Simulation summary

Within DFT-PBEsol, CdZn₂S₂Se (#156) (-1.2% biaxial strain in the (0001) plane) is found to have a conduction-band effective mass of 0.11 m0.

Within DFT-PBEsol, Sr₂CuO₂Br (#166) is found to have a computed band-gap energy of 2.37 eV.

ordered Ga₀.₄Al₀.₆P₀.₄As₀.₆ (#44) (-2% biaxial strain in the (100) plane) was studied in DFT-PBE, where its conduction-band effective mass equals 0.35 m0.

thortveitite-type magnesium pyroarsenate (-1% biaxial strain in the (001) plane) was studied in SevenNet-0 (machine-learned potential), where its energy relative to the unstrained structure equals 1.072 meV per atom and its mean in-plane stress σ∥ (positive = tensile) equals -1.418 GPa.

Within DFT-PBE, In2GeSnO7 (Cm) is found to have a mean atomic volume of 14.5 A^3/atom.

aluminum diboride (AlB₂) (#191) was studied in DFT-r2SCAN, where its DOS at the Fermi level equals 0.117 states/eV per atom.

Within DFT-PBE, Ga₆AlSb₇ (#146) is found to have a heat of formation of -0.17 eV per atom.

CuMg (#221) (+2.25% shear strain between [001] and [110]) was studied in PET-OMat-S (machine-learned potential), where its energy relative to the unstrained structure equals 1.456 meV per atom and its σ_shear equals 1.336 GPa.

Within vdW-DF2, Zn₂TiSnO₆ (#146) (+1.5% uniaxial strain along [0001]) is found to have a conduction-band effective mass of 1.26 m0.

marcasite-type RuAs2 (Pnnm) was studied in PBE+SOC, where its mean atomic volume equals 17.2 A^3/atom. Experimentally, it has a volume of 16.61 Å³/atom (diffraction).

Within DFT-PBEsol, tantalum trialuminide (TaAl₃) (#65) is found to have a wavenumber of the lowest-lying optical phonon at the Brillouin zone centre (negative if imaginary) of 60.96 cm⁻¹.

Within DFT-r2SCAN, W₂CoPt (#25) (at 4 GPa) is found to have a computed band-gap energy of 0.00 eV.

CaF2-type cobalt disilicide was studied in DFT-r2SCAN, where its mean atomic volume equals 12.5 A^3/atom. When it is measured, the volume is 12.87 Å³/atom (diffraction).

Within DFT (LDA), Ga4NSb3 (Amm2) (on the lattice of In4NSb3) (remark: doubtful: the result may have an error that comes from the set-up or the analysis) is found to have a mean first-shell distance at the Ga site of 2.437 Å.

Within SevenNet-0 (machine-learned potential), V₃Ru (#225) is found to have a wavenumber of the lowest-lying optical phonon at the Brillouin zone centre (negative if imaginary) of 81.83 cm⁻¹.

Within DFT-PBE, cubic perovskite barium titanate is found to have an a-axis lattice constant of 4.029 Å, a volumetric mass density of 5.919 g cm⁻³ and an average nearest-neighbour interatomic distance of 2.182 Å. In the lab, it shows a = 4 Å (cubic perovskite, high-temperature paraelectric phase) and a density of 6.02 g/cm³ (cubic).